Q: What does HSE06 give for NiCu4Al2 [I4mm] (remark: doubtful: it includes the strain energy of another functional's geometry)?
A: The ΔEf is -0.03 eV/atom.

Q: What does LDA give for BaAuGa2 [Cmcm] (on the lattice of BaCuGa2)?
A: The DOS near EF (about ±0.2 eV) is 0.410 states/eV per atom.

Task: estimate the TASK result for Bi4Ti3O12 [I4/mmm].
Answer: absorption edge at α = 10 μm⁻¹ 4.212 eV, reflectance R at λ = 589 nm 18.77 %, RI at 589 nm 2.529, 589 nm extinction coefficient 0.000, RI at 193 nm 2.750 and 193 nm extinction coefficient 1.587
In experiments on Bi4Ti3O12 (phase not stated), the refractive index is 2.6725 (at 589 nm).

Q: What does r2SCAN+D3(BJ) give for AgH4WNSe4 [I-4] (on the lattice of AgH4WNS4)?
A: The directionally averaged hole effective mass (harmonic mean) is 0.787 m_e and the median optical excitation energy is 3.609 eV.

Task: estimate the PBEsol result for Mg2Hg3ZnS6 [P3m1].
Answer: calculated minimum direct energy gap 0.474 eV

Q: What does PBEsol+DMFT give for MnCoBi3 [Cmmm]?
A: The largest persistent d-electron local moment in the paramagnet is 3.751 μ_B and the largest instantaneous d-shell magnetic moment is 3.857 μ_B.

Q: What does r²SCAN give for an atomically thin sheet of TaS2 (-1.2% uniaxial strain in its plane, at right angles to a shortest lattice vector)?
A: The DOS near EF (about ±0.2 eV) is 0.755 states/eV per atom, the E_strained − E_unstrained is 1.654 meV/atom and the uniaxial stress as force per unit width (positive for tension) is -1.351 N/m.

Q: What does HSE06 give for Y3Ta2N5O2 [I4/mmm] (at 10 GPa)?
A: The calculated band gap is 1.31 eV.

Task: estimate the WC result for CdInSbSe [R3m].
Answer: bulk elastic modulus 47 GPa

Task: estimate the HSE06 result for CaCoPdGe2 [I-4m2].
Answer: C13 70.68 GPa, C33 145.1 GPa, C44 39.93 GPa, largest atomic spin magnetic moment 1.915 μ_B, Poisson's ratio (Voigt–Reuss–Hill average) 0.298 and longitudinal wave speed cL in a polycrystal 4.722 km/s

Q: What does r²SCAN give for SbGa3Se4Te2 [Cm] (+1.6% uniaxial strain along [100])?
A: The V/N is 30.2 Å3/atom.

Q: What does PBEsol give for ScPd6Bi [P4/mmm]?
A: The ΔEf is -0.56 eV/atom.

Task: estimate the HSE06 result for Ti5Pt3Ni2Ge5 [C2] (at 10 GPa).
Answer: longest Ni–neighbour distance in the first coordination sphere 2.429 Å and dilatation ΔV/V -5.141 %

Q: What does PBEsol give for MnB4 [Immm] (+0.5% biaxial strain in the (001) plane)?
A: The a-axis lattice constant is 2.949 Å, the unit-cell parameter b is 4.615 Å, the length of lattice vector c is 5.347 Å, the crystallographic density Dx is 4.480 g/cc, the average nearest-neighbor distance is 1.775 Å and the shortest Mn–neighbor distance in the first coordination shell is 2.048 Å.
Experiment gives unstrained MnB4 (monoclinic) a density of 4.45 g/cm³ (theoretical density).

Q: What does PBEsol give for Ta3CoPd2Ge3 [Amm2]?
A: The V/N is 14.9 Å3/atom.

Q: What does PBEsol give for FeNb2O6 [P42/mnm] (remark: without LO-TO splitting)?
A: The highest-frequency Γ mode without LO–TO splitting is 786 cm-1.

Task: estimate the PET-MAD-S 1.6 (machine-learned potential) result for YAlC [Cmcm].
Answer: ΔEf -0.56 eV/atom

Q: What does r²SCAN give for β-NiAs2 (+2.25% biaxial strain in the (001) plane)?
A: The calculated band gap is 0.00 eV.
In the lab, unstrained NiAs2 (β, rammelsbergite, marcasite type, Pnnm) shows a band gap of 0.05 eV (ceramic, approximate thermal gap from 400-500 K data, sintered sample, resistivity versus temperature).

Task: estimate the r²SCAN result for WCu4 [I4/m] (on the lattice of WNi4).
Answer: average nearest-neighbor distance 2.491 Å and mean distance d_avg of the 12 nearest atoms from the Cu site 2.521 Å

Task: estimate the HSE06+D3(BJ) result for ZrSe2 [R3m].
Answer: calculated minimum direct energy gap 1.485 eV
When ZrSe2 (P-3m1) is measured, the smallest direct gap is 1.61 eV.

Q: What does r²SCAN give for NaYCl2Br2 [R3m]?
A: The crystallographic density Dx is 3.404 g/cc, the average nearest-neighbor distance is 2.836 Å, the a-axis lattice constant is 4.986 Å, the length of lattice vector c is 23.29 Å and the mean distance d_avg of the 8 nearest atoms from the Na site is 3.137 Å.

Task: estimate the MS0 result for Mn2Au5Si [Pbam] (remark: doubtful: it includes the strain energy of another functional's geometry).
Answer: ΔEf -0.14 eV/atom

Task: estimate the PET-OMat-S (machine-learned potential) result for PdIr2Si2 [P-3m1].
Answer: C44 43.01 GPa, Poisson's ratio (Voigt–Reuss–Hill average) 0.385, longitudinal wave speed cL in a polycrystal 4.696 km/s, vt (polycrystal) 2.028 km/s and ΘD (elastic) 278.1 K

Q: What does r2SCAN+D3(BJ) give for C5H12N2S [P21/c] (at 1 GPa)?
A: The unit-cell parameter b is 9.558 Å, the length of lattice vector c is 7.797 Å, the crystallographic density Dx is 1.353 g/cc, the average nearest-neighbor distance is 1.119 Å, the shortest N–neighbor distance in the first coordination shell is 1.022 Å and the longest N–neighbour distance in the first coordination sphere is 1.022 Å.